DFT results

ScGa4AlSb6 in P3m1 by r²SCAN+rVV10+SOC -> cell volume per atom 29.6 Å³/atom
CoSnCl₅F in P1, under an applied pressure of 2 GPa by DFT (LDA) -> total magnetic moment per atom 0.38 μB/atom
Ni3In in P63/mmc, +3% biaxial strain in the (11-20) plane by PET-OMat-S (machine-learned potential) (remark: without LO-TO splitting) -> highest Γ-point phonon frequency 256 cm-1
Mg₂ZnCdPt₂O₈ in Imm2, [010] axis strained uniaxially by -0.5% by MACE-MPA-0+D3(BJ) (machine-learned potential) -> E(ε) − E(0) 0.160 meV/atom, uniaxial stress (tension positive) -0.870 GPa
As₄Se₃ in R3̄m by sX-LDA -> cell volume per atom 21.3 Å³/atom
InAl₂P₃ in P3m1, -0.5% biaxial strain parallel to (0001) by revM06 -> calculated minimum direct energy gap 4.135 eV
Co3Ag2Al in C2/m by DFT-PBEsol -> lowest optical phonon frequency at Γ (imaginary shown as negative) 98.84 cm-1
SrMgRh₂Ge₂ in P3̄m1, in the unit cell of CaMgRh₂Ge₂ by BEEF-vdW -> calculated band gap 0.00 eV
BiSbTe₃ in P2/m, under an applied pressure of 1.5 GPa by r²SCAN+D3(BJ) -> cell volume per atom 32.5 Å³/atom
CaPd₇ in Fm3̄m by DFT-r2SCAN -> intrinsic resistivity at 300 K 16.3 μΩ cm
Sr2AsCl in R-3m, +3% biaxial strain in the (0001) plane by DFT-PBEsol -> εs 16.5
LaCuO in P4/nmm, on the lattice of LaAuO by DFT-r2SCAN (remark: without LO-TO splitting) -> highest Γ-point phonon frequency 437 cm-1
ordered W₀.₆₂₅Mo₀.₃₇₅ in P4̄m2 by DFT-HSE06 -> calculated band gap 0.00 eV
InSc₂N₃ in I4̄m2 by DFT-r2SCAN -> cell volume per atom 14.9 Å³/atom
Sc₂Cl₂IBr₃ in P1 by rVV10 -> ΔHf -2.06 eV per atom
MnCu₂Ga in P4/mmm by DFT-HSE06 (remark: not the ground state; doubtful: it relaxed to a cell whose proportions differ from the given one's by over 8%) -> lowest optical phonon frequency at Γ (imaginary shown as negative) 114.2 cm-1
K2Li2MgZnTe4 in Cm by PET-OMat-S+D3(BJ) (machine-learned potential) -> cell volume per atom 29.3 Å³/atom
zinc-blende ZnSe in F4̄3m by DFT-HSE06 -> calculated band gap 2.42 eV; vs measured: band gap 2.58 eV (sphalerite, at Γ)
NaO in Cmce by PET-OMat-S (machine-learned potential) -> cell volume per atom 13.5 Å³/atom; vs measured: NaO (P-62m): volume 12.40 Å³/atom (diffraction)
BaLa₂Ga₃ in P4/mmm by DFT-HSE06 -> cell volume per atom 29.1 Å³/atom
SiSbTe₃ in P2₁/m by HSE12+SOC (remark: doubtful) -> DOS near EF (about ±0.2 eV) 0.355 states/eV per atom
Mg₂ZnPb₃Se₃Te₃ in Cm, in the unit cell of Mg₂ZnCd₃Se₃Te₃ by DFT-r2SCAN -> lowest optical phonon frequency at Γ (imaginary shown as negative) 32.50 cm-1
BaInAs in P3m1 by DFT-r2SCAN -> average electron effective mass 0.48 m0
ZrTiAs in I4/mmm by DFT-r2SCAN -> DOS near EF (about ±0.4 eV) 0.563 states/eV per atom